{"formula": "NiCu2Al", "sg": "I4/mmm", "xc": "r2SCAN+rVV10", "volume [Å³/atom]": 12}
{"formula": "MoSi2-type Au2Al", "case": "+1% (110) biaxial strain", "xc": "r2SCAN+SOC", "volume [Å³/atom]": 16}
{"formula": "NaScAs2O7", "sg": "C2", "xc": "WC", "volume [Å³/atom]": 13}
{"formula": "Y2TaNbSi2", "sg": "P-4m2", "xc": "PBEsol", "volume [Å³/atom]": 20}
{"formula": "ordered GaAs0.25Sb0.75", "sg": "I-42m", "xc": "r2SCAN-L", "volume [Å³/atom]": 27}
{"formula": "LiCdAlTe3", "sg": "Cm", "xc": "GAM", "volume [Å³/atom]": 34}
{"formula": "Ba3N2", "sg": "R-3c", "xc": "CAM-B3LYP", "volume [Å³/atom]": 27}
{"formula": "B2 PdCu", "sg": "Pm-3m", "case": "at 12 GPa", "xc": "SCAN", "volume [Å³/atom]": 12, "experiment": "PdCu (Pm-3m) at ambient pressure: volume 13.34 Å³/atom (diffraction)"}